Computed values

orthorhombic Hf2WTaO8 (Cmmm); PET-OMat-S (machine-learned potential) (remark: without LO-TO splitting); highest optical phonon frequency at Γ: 791 cm-1
InSb; PET-OMat-S (machine-learned potential) (remark: without LO-TO splitting); highest optical phonon frequency at Γ: 161 cm-1; vs expt.: highest zone-centre phonon 184.8 cm⁻¹
orthorhombic ordered Hf0.5Ti0.5N (Pmmn); vdW-DF-C09 (remark: without LO-TO splitting); highest optical phonon frequency at Γ: 683 cm-1
tetragonal GeZrO4 (P-4m2); PBE (remark: without LO-TO splitting); highest optical phonon frequency at Γ: 680 cm-1; vs expt.: GeZrO4 (I41/a): highest zone-centre phonon 802 cm⁻¹ (powder, Raman spectroscopy)
trigonal ordered ZnS0.5Se0.5 (P3m1), +2% uniaxial strain along [11-20]; SevenNet-0 (machine-learned potential) (remark: without LO-TO splitting); highest optical phonon frequency at Γ: 260 cm-1
naquite (FeSi), -3% uniaxial strain along [001]; r²SCAN (remark: without LO-TO splitting); highest optical phonon frequency at Γ: 510 cm-1; vs expt.: unstrained FeSi (cubic, P213): highest zone-centre phonon 466 cm⁻¹ (single crystal, 20 K, infrared reflectivity with Kramers-Kronig analysis)
cubic GaGe (F-43m); PBE (remark: without LO-TO splitting); highest optical phonon frequency at Γ: 188 cm-1
tetragonal In3PAs2 (I-4m2), -1.5% biaxial strain in the (001) plane; GFN1-xTB (tight binding) (remark: without LO-TO splitting); highest optical phonon frequency at Γ: 340 cm-1
trigonal GaBiO4 (P3_121); SevenNet-l3i5 (machine-learned potential) (remark: without LO-TO splitting); highest optical phonon frequency at Γ: 673 cm-1
rutile SnO2 (P42/mnm), +1% biaxial strain in the (110) plane; AM05 (remark: without LO-TO splitting); highest optical phonon frequency at Γ: 727 cm-1; vs expt.: unstrained SnO2 (rutile, P42/mnm): highest zone-centre phonon 782 cm⁻¹ (single crystal, B2g, Raman active)
orthorhombic W2MoO9 (Cmmm); MACE-MPA-0 (machine-learned potential) (remark: without LO-TO splitting); highest optical phonon frequency at Γ: 926 cm-1
Na3As-type Na3Sb, +0.8% biaxial strain in the (0001) plane; RPBE (remark: without LO-TO splitting); highest optical phonon frequency at Γ: 193 cm-1
W2SeTe3, sheet, +3% uniaxial strain in its plane, at right angles to a shortest lattice vector; PBE (remark: without LO-TO splitting); highest optical phonon frequency at Γ: 257 cm-1
tetragonal Ca2Cu3O4Cl2 (I4/mmm); SevenNet-0 (machine-learned potential) (remark: without LO-TO splitting); highest optical phonon frequency at Γ: 589 cm-1
TeO3 (R-3c), -3% biaxial strain in the (0001) plane; PBEsol (remark: without LO-TO splitting); highest optical phonon frequency at Γ: 804 cm-1
Ba2ZrSnO6 (P4/mmm); MACE-MPA-0 (machine-learned potential) (remark: without LO-TO splitting); highest optical phonon frequency at Γ: 662 cm-1
SnBiSbSe4, ultrathin sheet; PBE (remark: without LO-TO splitting); highest optical phonon frequency at Γ: 186 cm-1
wurtzite Si0.5Ge0.5 (P6_3mc), +2% biaxial strain in the (0001) plane; Tersoff (force field) (remark: without LO-TO splitting); highest optical phonon frequency at Γ: 437 cm-1; vs expt.: Si0.5Ge0.5 (diamond-type random alloy, Fd-3m): highest zone-centre phonon 490 cm⁻¹ (film, 300 K, Raman scattering)
trigonal ordered InSe0.75S0.25 (P3m1); PET-OMat-S+D3(BJ) (machine-learned potential) (remark: without LO-TO splitting); highest optical phonon frequency at Γ: 265 cm-1
cubic IrCoNiAl (F-43m); PET-OMat-S (machine-learned potential) (remark: without LO-TO splitting); highest optical phonon frequency at Γ: 324 cm-1
MoTe2, ultrathin sheet, +4.8% uniaxial strain along a shortest lattice vector, other dimensions held; PBEsol (remark: without LO-TO splitting); highest optical phonon frequency at Γ: 292 cm-1
trigonal ordered InAs0.5Sb0.5 (P3m1), at 1.5 GPa; r²SCAN (remark: without LO-TO splitting); highest optical phonon frequency at Γ: 212 cm-1
orthorhombic SbB6N7 (Fmm2); PET-OMat-S+D3(BJ) (machine-learned potential) (remark: without LO-TO splitting); highest optical phonon frequency at Γ: 1463 cm-1
trigonal KAgBr2 (P-3m1), -0.75% biaxial strain in the (0001) plane; PBEsol (remark: without LO-TO splitting); highest optical phonon frequency at Γ: 150 cm-1